Calculated properties

crystal & space group & functional & result & expt. \\
\hline
EuCdGeSe4 & Ama2 & DFT (r2SCAN) & unit-cell edge length a 10.770 Å; b-axis lattice constant 10.653 Å; c 6.719 Å & a = 10.752, b = 10.627, c = 6.674 Å (293 K, X-ray diffraction, on the paper's own axes) \\
dineodymium tritelluride & Pnma & RPBE & unit-cell edge length a 12.475 Å; b-axis lattice constant 4.480 Å; c 12.214 Å & a = 12.186, b = 4.387, c = 11.869 Å (153 K, diffraction, on the paper's own axes) \\
rock-salt LaS & Fm-3m & r2SCANh & unit-cell edge length a 5.881 Å & a = 5.84 Å (rock-salt) \\
Al1 Ni1 Y1 & P$\bar{6}$2m & DFT (r2SCAN) & unit-cell edge length a 6.926 Å; c 3.905 Å & a = 7.036, c = 3.839 Å (polycrystal, powder X-ray diffraction) \\
lime (CaO) & - & DFT (r2SCAN) & unit-cell edge length a 4.792 Å & a = 4.815 Å (298 K, diffraction) \\
Ni3Sn4 & C2/m & hybrid DFT (HSE06) & unit-cell edge length a 12.233 Å; b-axis lattice constant 3.970 Å; c 5.235 Å; angle between the a and c axes 104.73 degrees & a = 12.214, b = 4.06, c = 5.219 Å (diffraction, on the paper's own axes) \\
cesium sulphate & Pnma & r2SCAN0 & unit-cell edge length a 8.239 Å; b-axis lattice constant 6.236 Å; c 10.926 Å & a = 8.239, b = 6.256, c = 10.937 Å (diffraction, on the paper's own axes) \\
Gd1 Ni1 & Cmcm & vdW-DF-cx & unit-cell edge length a 3.685 Å; b-axis lattice constant 10.165 Å; c 4.190 Å & a = 3.764, b = 10.329, c = 4.242 Å (diffraction, on the paper's own axes) \\